crystal	symmetry	system	theory	remark	result	observed
TaHf2Si3C6	P3m1	-	PET-MAD-S 1.6 (machine-learned potential)	-	Voigt–Reuss–Hill shear modulus 88.62 GPa; E$_{VRH}$ 229.3 GPa; C$_{11}$ 345.7 GPa; C$_{12}$ 98.74 GPa; C$_{13}$ 91.11 GPa; C$_{33}$ 421.4 GPa	-
SnZnO$_2$	Pm, no. 6	at a pressure of 0.5 GPa	LDA	-	calculated electronic band gap 0.48 eV	-
TiSiC2	R3m	-2% uniaxial strain along [0001]	GGA-PBE	-	atomic volume 11.7 Å³ per atom	-
ordered Mg$_{0.75}$Zn$_{0.25}$O	C2/m, no. 12	C2/m-type order, 46% pairs of dissimilar atoms	MACE-MPA-0 (machine-learned potential)	-	energy measured from that of the C2/m ordering with an unlike-pair fraction of 42% -1.902 meV per atom	-
rock-salt HfN	Fm-3m	+2.25% biaxial strain in the (001) plane	GGA-PBE	-	lowest zone-centre optic mode frequency (negative when imaginary) 416.7 cm^-1	-
Ag$_2$SnWO$_6$	R$\bar{3}$, no. 148	-	LDA	-	calculated electronic band gap 1.86 eV	-
Hf2SiGe	Pmmm	-	GGA-PBEsol	-	atomic volume 17.7 Å³ per atom	-
WMoSe4	P-3m1	+4.5% biaxial strain in the (0001) plane, other dimensions held	PBE0@PBE	-	calculated smallest direct gap 2.175 eV	unstrained WMoSe4 (alloy, P63/mmc): smallest direct gap 1.6 eV (80 K, reflectance)
ordered Cd$_{0.5}$Zn$_{0.5}$S$_{0.5}$Se$_{0.5}$	Pmm2, no. 25	at a pressure of 1 GPa	GLLB-SC	-	electron effective mass m* 0.14 mₑ	-
SnGeSi$_4$O$_{12}$	C2, no. 5	ε$_{biax}$ = -2.4% in the (001) plane, all other strains zero	RPBE	doubtful	orientationally averaged effective hole mass (harmonic average) 3.810 mₑ	-
ZrI2	-	sheet	HSE06@PBE	-	E$_{vac}$ − E$_{VBM}$ 4.20 eV	-
LaCuOSe	P4/nmm, no. 129	ε$_{biax}$ = +1% in the (110) plane	GGA-PBE	-	unit-cell edge length a 4.081 Å; c-axis lattice parameter 8.931 Å; D$_{calc}$ 6.641 g/cc; ⟨d$_{NN}$⟩ 2.461 Å; shortest center-to-vertex distance in the Se coordination polyhedron 2.534 Å; distance from Se to its farthest first-shell neighbor 2.534 Å	unstrained LaCuOSe (P4/nmm): a = 4.067, c = 8.797 Å (diffraction)
HfSiC$_2$	P3m1, no. 156	-	GGA-PBE	-	lowest zone-centre optic mode frequency (negative when imaginary) 33.62 cm^-1	-
demicheleite-(Br) (BiSBr)	-	-	PBE+D3	-	calculated electronic band gap 1.95 eV	band gap 1.95 eV (experimental value quoted from Springer Materials)
La2Ni2I	P-6m2	-	GGA-PBEsol	-	density of electronic states g(E) within roughly 0.2 eV on either side of the Fermi level 0.937 states/eV per atom	-
ordered NbW$_{0.5}$Mo$_{0.5}$S$_4$	Cm, no. 8	ε$_{biax}$ = -3.6% in the (100) plane	LDA	doubtful	density of electronic states g(E) within roughly 0.4 eV on either side of the Fermi level 0.450 states/eV per atom	-
Fe$_3$CoPt$_3$	Cm, no. 8	-	r²SCAN	-	density of electronic states g(E) within roughly 0.2 eV on either side of the Fermi level 0.702 states/eV per atom; spin polarisation of the electronic states near the Fermi level -60.26 %; max. atomic spin moment m$_s$ 3.099 Bohr magnetons	-
Pb$_2$SnSe$_3$	P$\bar{3}$m1, no. 164	at a pressure of 2 GPa	GGA-PBE	-	atomic volume 28.2 Å³ per atom	-
RuCoNi2Si8	Cmmm	at 8 GPa	GGA-PBE	-	density of electronic states g(E) within roughly 0.4 eV on either side of the Fermi level 0.258 states/eV per atom	-
CrFeNiCu	P4mm, no. 99	-	GGA-PBEsol	-	D$_{calc}$ 8.676 g/cc; ⟨d$_{NN}$⟩ 2.430 Å; unit-cell edge length a 2.430 Å; c-axis lattice parameter 7.455 Å; average nearest-neighbor distance at the 14-coordinate Cu site 2.658 Å	-
VNbC$_2$	P$\bar{6}$m2, no. 187	-	GGA-PBEsol	without LO-TO splitting	ω$_{max}$(Γ) 646 cm^-1	-
CoNiGe4	R-3m	-	PET-OMat-S (machine-learned potential)	-	C$_{44}$ 36.74 GPa; Poisson's ratio ν$_H$ in the Hill approximation 0.377; longitudinal sound velocity v$_l$ (polycrystalline) 4.755 km/s; transverse sound velocity v$_t$ of the polycrystalline aggregate 2.114 km/s; Debye temperature derived from elastic moduli 286.3 K	-
SnSi$_2$O$_6$	C222, no. 21	-	r²SCAN	doubtful: it includes the strain energy of another functional's geometry	enthalpy of formation -2.50 eV/atom	-
SnGeSiN4	Cm	-1% biaxial strain in the (001) plane	GGA-PBEsol	-	atomic volume 10.3 Å³ per atom	-